Calculated properties

compound & symmetry & system & theory & remark & result & lab value \\
\hline
rhombohedral Hf$_2$TiSe$_6$ & R-3, #148 & on the lattice of Hf2ZrSe6 & evGW0@r²SCAN & - & computed E$_{gap}$ 1.46 eV & - \\
HgPbSe & P4/nmm & - & DFT-PBEsol & doubtful & spectral reflectance at 589 nm 58.37 %; refractive index at 589 nm 5.253; extinction coefficient k at 589 nm 3.372; extinction coefficient k at 193 nm 1.393 & - \\
trigonal Rh$_3$CuAl$_2$ & P3m1, #156 & - & DFT-HSE06 & - & elastic tensor component C$_{33}$ 352.0 GPa; elastic tensor component C$_{44}$ 59.66 GPa; ν$_{VRH}$ 0.302; polycrystalline P-wave velocity 5.771 km s⁻¹; aggregate shear-wave velocity V$_S$ 3.074 km s⁻¹; θ$_D$ from elastic constants 428.9 K & - \\
CaIrGaSn & Cmc21 & at 1.5 GPa & DFT-PBEsol & - & DOS within ~0.2 eV of E$_F$ 0.477 states/eV per atom & - \\
tetragonal Ni$_5$Co$_2$Sn & I4/mmm, #139 & at 10 GPa & DFT (LDA) & - & computed E$_{gap}$ 0.00 eV & - \\
trigonal NaTi$_2$Cl$_6$ & P-31m, #162 & - & DFT-PBEsol & doubtful: it relaxed to a cell whose proportions differ from the given one's by over 8% & frequency of the lowest Γ-point optical mode (negative values denote imaginary frequencies) 79.99 cm-1 & - \\
hexagonal CaNi$_5$ & P6/mmm, #191 & - & DFT-PBEsol & - & formation energy -0.09 eV atom⁻¹ & - \\
tetragonal Fe$_4$CuAl$_5$ & P4/mmm, #123 & - & rMS-RPBEl & - & DOS within ~0.2 eV of E$_F$ 0.786 states/eV per atom; spin polarisation of the electronic states near the Fermi level -54.60 %; maximum local spin moment 0.730 Bohr magnetons & - \\
alpha-MoB2 & P6/mmm & -1% uniaxial strain along [1-100] & DFT-r2SCAN & - & V/N 8.7 A^3/atom & unstrained MoB2 (P6/mmm): volume = 8.14 Å³/atom (diffraction) \\
Bi2SO5 & P1 & - & DFT-r2SCAN & - & electron effective mass 0.76 mₑ & - \\
monoclinic C$_3$H$_9$ClSi & P2$_1$/m, #11 & - & rVV10 & - & electron effective mass 0.53 mₑ & - \\
C5N4 & R3c & - & HLE17 & doubtful & electron effective mass 5.19 mₑ & - \\
Ti8GaN4 & I4/m & - & SCAN+rVV10 & - & DOS within ~0.4 eV of E$_F$ 0.514 states/eV per atom & - \\
orthorhombic Ba$_2$IrAuIn$_4$ & Amm2, #38 & - & N12 & doubtful: it includes the strain energy of another functional's geometry & formation energy -0.37 eV atom⁻¹ & - \\
monoclinic copper germanium sulfide & - & -3% biaxial strain in the (100) plane & B3LYP & - & computed E$_{gap}$ 1.86 eV & unstrained Cu2GeS3 (Cc): band gap = 1.59 eV (exciton photoluminescence) \\
tetragonal NaCdAsO$_4$ & I-4, #82 & - & SevenNet-0 (machine-learned potential) & - & elastic tensor component C$_{44}$ 19.08 GPa; ν$_{VRH}$ 0.317; polycrystalline P-wave velocity 3.752 km s⁻¹; aggregate shear-wave velocity V$_S$ 1.941 km s⁻¹; θ$_D$ from elastic constants 250.3 K & - \\
trigonal Sr$_3$RuFe$_2$Se$_9$ & P-3m1, #164 & - & DFT-PBEsol & doubtful & DOS within ~0.4 eV of E$_F$ 0.958 states/eV per atom; spin polarisation of the electronic states near the Fermi level -13.20 %; maximum local spin moment 2.455 Bohr magnetons & - \\
cubic Li$_2$CdSn & Fm-3m, #225 & - & DFT (LDA) & - & bulk modulus B 50 GPa & - \\
tetragonal La$_2$PdMgSb$_2$O$_2$ & P-4m2, #115 & - & DFT-r2SCAN & - & V/N 21.8 A^3/atom & - \\
monoclinic NbSn$_2$Se$_2$S$_4$ & C2/m, #12 & +0.75% biaxial strain in the (001) plane & TM & - & DOS within ~0.2 eV of E$_F$ 0.266 states/eV per atom & - \\
MgPb3S3Se & R3m & - & PET-MAD-S 1.6 (machine-learned potential) & without LO-TO splitting & maximum zone-center phonon frequency (no LO-TO splitting) 287 cm-1 & - \\
CdSc2Zr & P4/mmm & +1.5% biaxial strain in the (001) plane & DFT-PBEsol & - & V/N 22.1 A^3/atom & - \\
tetragonal lithium tetrachlorogallate & I-4, #82 & at 1 GPa & DFT-HSE06 & - & unit cell dimension a 5.458 Å; density 2.387 g/cc & - \\
AuCuCl6 & R-3 & - & DFT-r2SCAN & - & formation energy -0.35 eV atom⁻¹ & - \\